First-principles data

HSE06 gives triclinic Li₂Sn₂BrCl₅ (P1) a calculated direct gap Eg,dir of 4.570 eV.
HSE06 predicts that rhombohedral Cd₄Zn₃S₆Se (R3m) (at 4 GPa) has a calculated direct gap Eg,dir of 1.846 eV.
HSE06 predicts that orthorhombic Be₄SO₃ (Amm2) (+2% biaxial strain in the (001) plane) has a calculated direct gap Eg,dir of 4.320 eV.
N12-SX predicts that rhombohedral AlBP₂ (R3m) (at 6 GPa) has a calculated direct gap Eg,dir of 2.590 eV.
r2SCAN0+SOC predicts that In3Al2Sb2As3 (R3m) (-1% uniaxial strain along [1-100]) has a calculated direct gap Eg,dir of 0.856 eV, a strain-induced change in total energy of 0.792 meV atom⁻¹ and an axial stress under uniaxial loading (tensile positive) of -0.910 GPa.
HSE06 predicts that tetragonal GaAl₄As₅ (I4̄m2) has a calculated direct gap Eg,dir of 2.151 eV.
MS0 predicts that monoclinic Ag₂In₂S₃Se (C2) has a calculated direct gap Eg,dir of 0.695 eV.
GLLB-SC predicts that orthorhombic SiC (Imm2) (at 10 GPa) has a calculated direct gap Eg,dir of 2.220 eV. In the lab, SiC (3C, F-43m) at ambient pressure shows a smallest direct gap of 6.0 eV (298 K).
HSE06 gives hexagonal SrCaNCl (P6̄m2) a calculated direct gap Eg,dir of 3.342 eV.
DD-RSH-CAM gives monoclinic CaIn₂S₃O (Cm) (on the lattice of CaBi2S3O) a calculated direct gap Eg,dir of 2.782 eV.
HSE06 predicts that anti-K2NiF4-type Ca₄Bi₂O (+4.5% shear strain between [001] and [110]) has a calculated direct gap Eg,dir of 1.746 eV, a strain-induced change in total energy of 4.630 meV atom⁻¹ and a τ_shear of 1.248 GPa.
DSH gives Ga3AsN2 (Cmc21) a calculated direct gap Eg,dir of 2.472 eV.
evGW0@r2SCAN gives monoclinic K₂PbBr₄ (C2/m) a calculated direct gap Eg,dir of 4.939 eV.
HSE06 gives tetragonal NaAgCdGeO₄ (I4̄) (on the lattice of NaAgCdPbO4) a calculated direct gap Eg,dir of 2.161 eV.
HSE06 predicts that YAuOSe (Cmme) has a calculated direct gap Eg,dir of 1.260 eV.
HSE06 predicts that 3C-AlN (-1% uniaxial strain along [110]) has a calculated direct gap Eg,dir of 5.596 eV, a strain-induced change in total energy of 1.148 meV atom⁻¹ and an axial stress under uniaxial loading (tensile positive) of -3.471 GPa. Experiment gives AlN (F-43m) a smallest direct gap of 5.93 eV (film, spectroscopic ellipsometry).
HSE06 predicts that MgZn5Te6 (P3m1) has a calculated direct gap Eg,dir of 2.255 eV.
HSE06 predicts that Sc2GaN3 (P-3m1) (-1% biaxial strain in the (0001) plane) has a calculated direct gap Eg,dir of 3.093 eV.
HSE06 predicts that rhombohedral MgZn₄S₄Se (R3m) (+2% biaxial strain in the (0001) plane) has a calculated direct gap Eg,dir of 2.756 eV.
HSE06 gives monoclinic Ca₂Zn₂SeTe₃ (Cm) a calculated direct gap Eg,dir of 1.865 eV and a directionally averaged hole effective mass (harmonic mean) of 0.656 m_e.
PBE0 predicts that trigonal Cd₃ZnS₃Te (P3m1) (-3% biaxial strain in the (0001) plane) has a calculated direct gap Eg,dir of 1.040 eV.
B3LYP predicts that tetragonal Ba₂Sc₂O₅ (P4/mmm) has a calculated direct gap Eg,dir of 3.358 eV.
DD-r2SCANH predicts that tetragonal Cs₂SrMgI₂Br₄ (I4/mmm) (on the lattice of Cs2CaMgI2Br4) has a calculated direct gap Eg,dir of 6.600 eV.
HSEsol predicts that In4AlPAs4 (Imm2) (+3% uniaxial strain along [100], other dimensions held) has a calculated direct gap Eg,dir of 0.757 eV, a strain-induced change in total energy of 8.545 meV atom⁻¹ and an axial stress under uniaxial loading (tensile positive) of 3.420 GPa.
r²SCAN gives GaAl4Sb5 (I-4) a calculated direct gap Eg,dir of 1.679 eV. As measured, Al0.8Ga0.2Sb (alloy, F-43m) has a band gap of 1.49 eV (300 K, cast ingot, p-type 8.6e17 to 2.8e18 cm-3, optical).
r²SCAN gives triclinic ZnGa₂SeSTe₂ (P1) (-3% biaxial strain in the (100) plane) a calculated direct gap Eg,dir of 1.756 eV.
r2SCAN+D3(BJ) predicts that wurtzite-derived Zn₂PN₃ has a calculated direct gap Eg,dir of 3.851 eV.
HSE06 gives monoclinic Mo₃WO₁₂ (Cm) a calculated direct gap Eg,dir of 2.389 eV.
HSE06 predicts that Sc2InGaN4 (P2/m) has a calculated direct gap Eg,dir of 3.069 eV.
DD-r2SCANH predicts that rhombohedral LaAuO₂ (R3̄m) has a calculated direct gap Eg,dir of 4.558 eV.
HSE12s predicts that 15R-ZnS (+3.6% uniaxial strain along [11-20], other dimensions held) has a calculated direct gap Eg,dir of 3.388 eV. Experimentally, ZnS (sphalerite, F-43m) has a band gap of 3.8 eV (p-type).
DD-r2SCANH gives rhombohedral BaSnO₃ (R3̄) a calculated direct gap Eg,dir of 6.064 eV. In the lab, BaSnO3 (cubic perovskite, Pm-3m) shows a smallest direct gap of 3.1 eV (single crystal, optical transmission).